First-principles data

crystal; symmetry; system; functional; computed band-gap energy [eV]; lab value
LuWF6; Fm-3m, No. 225; -; OFR2; 0.00; -
TaTiGeSi3; C2; -; HISS; 0.00; -
CdZn3SeTe3; Amm2, No. 38; +1% biaxial (010) strain at constant perpendicular cell length; LDA; 0.74; -
Hf3ZrIr4As4; P-43m, No. 215; -; r2SCAN0; 1.36; -
CuGeP2; I-42d, No. 122; ε_biax = +2% in the (001) plane; r²SCAN; 0.00; -
CoCu8; I4/mmm, No. 139; -; HISS; 0.00; -
orthorhombic LaScO3; Pnma; -; DD-RSH-CAM; 7.39; band gap 6.0 eV (onset of optical conductivity)
In2Al2SbAs3; P-4m2; +0.75% uniaxial strain along [001]; LDA; 0.32; -
GaN; P42/mnm, No. 136; -; r²SCAN; 2.30; GaN (wurtzite, P63mc): band gap 3.3 eV
Ta2MoVS8; Pmm2, No. 25; -; HISS; 0.00; -
WIr4Al3; P4/mmm, No. 123; -; HSE06; 0.00; -
BaCa; P63/mmc; on the lattice of BaSr; HISS+SOC; 0.00; -
Ba2Ta2O7; Imma, No. 74; +2.4% [001]/[010] shear strain; DD-r2SCANH; 5.24; -
CdHgSeTe; Pm, No. 6; -1.6% strain applied along the [001] axis; PBEsol; 0.00; -
BaPb3Se4; Cmmm, No. 65; -; HSE06; 1.29; -
YAlGe; P21/m, No. 11; -; HSE06; 0.00; -